When KLaTiO4 [P4/nmm] is calculated with PBEsol, the atomic volume is 14 Å³ per atom. When it is measured, the volume is 14.20 Å³/atom (298 K, diffraction). We ran PET-OMat-S (machine-learned potential) on the point defect V_Ga^× in GaInSc2N4 [Cmmm] (32-atom cell, chemical potentials of the pure elements) and found that its E_form is 4.3 eV. We ran r2SCAN on ZnMgO2 [R3m] and found that its cell length a is 3.225 angstrom, its lattice parameter c is 31.50 angstrom, its theoretical density is 4.272 g/cm3, its average distance from each atom to its closest neighbor is 1.969 angstrom and its shortest nearest-neighbor distance is 1.963 angstrom. When a (001)-oriented InYN2 surface [I4_1/amd] (4.6-Å-thick slab) is calculated with LAK (remark: doubtful: the gap is so narrow that the bands may be crossed or inverted), the computed E_g (direct) is 0.116 eV. We ran PBEsol on TaTiC [Imma] and found that its enthalpy of formation is -0.6 eV/atom. When the point defect P_S in orthorhombic SiS2 (1/24 substitution) is calculated with PBE+D3(BJ), the total magnetic moment per cell is 1 Bohr magnetons and the largest atomic spin magnetic moment is 0.313 Bohr magnetons. We ran optB88-vdW on a (001)-oriented PdCoFe2 surface [Cmcm] (4.0-Å-thick slab) and found that its E_vac − E_F is 4.6 eV. When Ge3Si13 [R3m] is calculated with HSE06, the computed widest band gap in the vicinity of the Fermi level is 0.964 eV and the computed energy gap between occupied and unoccupied states is 0.964 eV. When Cl substituting for O in rutile-type ZrO2 [P42/mnm] (1 in 16) is calculated with r2SCAN, the computed widest band gap in the vicinity of the Fermi level is 3.883 eV and the computed energy gap between occupied and unoccupied states is 0.000 eV. Experiment gives undoped ZrO2 (phase not stated) a band gap of 5.7 eV (approximate). When a (010)-oriented Ge2NPO surface [Cc] (6.2-Å-thick slab) is calculated with PBEsol, the ionisation energy is 5.7 eV. We ran r2SCAN on the point defect V_N^× in NbTaN2 [P-6m2] (cell size N_atoms = 48) and found that its DOS within ~0.4 eV of E_F is 0.209 states/eV per atom. We ran PBEsol on B2 NiMn [Pm-3m] and found that its atomic volume is 12 Å³ per atom. Experiment gives NiMn (Pm-3m) a volume of 13.23 Å³/atom (diffraction). When a (100)-oriented TiZrSi2 surface [P2_1/m] (10.3-Å-thick slab) is calculated with PBEsol, the E_vac − E_F is 3.6 eV. When the (010) surface of NbVO5 [Cm] (5.6 Å film) is calculated with LDA, the CBM depth below vacuum is 5.5 eV. When the (11-20) surface of AuCd [R-3m] (6.0 Å film) is calculated with PBEsol, the average distance from each atom to its closest neighbor is 2.736 angstrom, the z_max − z_min of the slab's atomic positions is 4.798 angstrom and the shortest nearest-neighbor distance is 2.706 angstrom. We ran PBEsol on the point defect Cr_As^× in CrLaAsS [P4/nmm] (cell size N_atoms = 32) and found that its average outward displacement of the defect's nearest neighbors is -0.253 angstrom and its greatest distance moved by any host atom is 0.253 angstrom.